crystal  space group  measured  theory  V/N [Å³ per atom]
Na₂MgC₂O₆  P-3  Na2MgC2O6 (R-3): volume = 10.54 Å³/atom (diffraction)  r²SCAN  11
CaCdSn  P-62m  -  r²SCAN  26
Be₂La₂O₅  C2/c  -  r²SCAN  11
Na₅SiP₃O₁₂  R32  -  PBEsol  11